compound	space group	case	experiment	method	remark	result
delta-NbN	-	-	-	MACE-MPA-0 (machine-learned potential)	without LO-TO splitting	highest Γ-point phonon frequency 363 cm^-1
δ-HfN	-	-	volume 11.53 Å³/atom (diffraction)	RPBE	-	mean atomic volume 12.0 Å³/atom
NaCl-type RbI	-	-	static permittivity 4.94 (rock salt)	revPBE	-	low-frequency dielectric constant 6.8
Li6CTe	P-6m2, No. 187	-	-	DFT (PBE)	-	enthalpy of formation -0.13 eV/atom
ZrNb2Mo3Co7	R3m, No. 160	-	-	DFT (PBEsol)	-	calculated band gap 0.00 eV
LiRu2Tl	I4/mmm, No. 139	-	-	WC	-	net spin moment 0.30 Bohr magnetons per atom
CdTe	-	(111)-plane biaxial strain: +3%, cell clamped out of plane	unstrained CdTe (β, F-43m): band gap 1.44 eV (300 K)	GW (G₀W₀@PBE)	-	calculated band gap 1.10 eV
InAlAsSb	P3m1	-	-	MACE-MPA-0 (machine-learned potential)	-	mean atomic volume 29.7 Å³/atom
TiCrCSi	R3m, No. 160	-	-	AM05	doubtful: it includes the strain energy of another functional's geometry	enthalpy of formation -0.44 eV/atom
K2S	P63/mmc, No. 194	-	-	DFT (PBEsol)	without LO-TO splitting	highest Γ-point phonon frequency 211 cm^-1
YSc2In2N5	R-3m	R-3m order with 25% unlike pairs	-	DFT (PBEsol)	-	energy per atom referenced to the R-3m-ordered phase with 0% unlike pairs 9.092 meV per atom
La2FeAlO6	R-3, No. 148	ε_[0001] = -4.5%, uniaxial	-	TPSS	-	net spin moment 0.10 Bohr magnetons per atom
V3MoO6	R3	+1.6% biaxial strain in the (0001) plane	-	DFT (r2SCAN)	doubtful	net spin moment 0.30 Bohr magnetons per atom
In2GaAlO6	Cm, No. 8	biaxially strained by -2% in the (001) plane	-	LAK	-	electron effective mass m* 0.27 mₑ
MoNbCo6	P4/mmm, No. 123	-	-	DFT-LDA	-	DOS within ~0.2 eV of EF 1.001 states/eV per atom
Cs2KInI6	Fm-3m, No. 225	biaxially strained by +2.4% in the (001) plane	-	DFT (r2SCAN)	-	electron effective mass m* 0.38 mₑ
CoFe2	Fmmm, No. 69	biaxially strained by -1% in the (001) plane	-	DFT (r2SCAN)	-	net spin moment 2.42 Bohr magnetons per atom
Hf9Mn4As	P63/mmc, No. 194	-	-	DFT (PBE)	-	calculated gap between occupied and unoccupied bands at the sampled k-points (may overestimate the band gap, reported as 0 below 0.1 eV) 0.00 eV
Pd4GeSi3	P21, No. 4	-	-	DFT (PBEsol)	-	enthalpy of formation -0.59 eV/atom
CuGaSe2	Cm	-	-	DFT-LDA	-	energy relative to the I-42d ordering 65.69 meV per atom
Ba3HfNb2O9	P4/mmm, No. 123	-	-	MACE-MPA-0 (machine-learned potential)	-	G_VRH 78.26 GPa; modulus of elasticity (Hill average) 201.2 GPa; polycrystalline Poisson's ratio ν (Hill average) 0.286; polycrystalline P-wave velocity 6.097 km/s; polycrystalline transverse sound velocity 3.340 km/s; Debye temperature from elastic constants 454.4 K
MgCuCl4	-	nanosheet	-	DFT (PBE)	-	largest local spin magnetic moment μ_spin 0.525 μB
LuIn3	Pm-3m, No. 221	biaxially strained by -2.4% in the (001) plane	-	DFT-LDA	-	DOS within ~0.2 eV of EF 0.419 states/eV per atom
TiBiFe2O6	R3	-	-	DFT (r2SCAN)	doubtful: it includes the strain energy of another functional's geometry	enthalpy of formation -1.97 eV/atom